Benchmark for YBi2O4I (P4/mmm)

### Lattice constant a
| source | value | notes |
|---|---|---|
| measured | 3.898 Å | diffraction |
| PBEsol | 3.897 Å | calculated |

### Lattice constant c
| source | value | notes |
|---|---|---|
| measured | 9.552 Å | diffraction |
| PBEsol | 9.488 Å | calculated |

### Volume
| source | value | notes |
|---|---|---|
| measured | 18.14 Å³/atom | diffraction |
| PBE | 18.93 Å³/atom | calculated |
| PET-OMat-S (machine-learned potential) | 18.92 Å³/atom | calculated |
| r2SCAN+rVV10 | 18.17 Å³/atom | calculated |
| PBEsol | 18.01 Å³/atom | calculated |
| HSE06+D3 | 17.5 Å³/atom | calculated |
| r2SCAN | 18.5 Å³/atom | calculated |
| HSE06 | 18.36 Å³/atom | calculated |
| r2SCAN+D4 | 18.28 Å³/atom | calculated |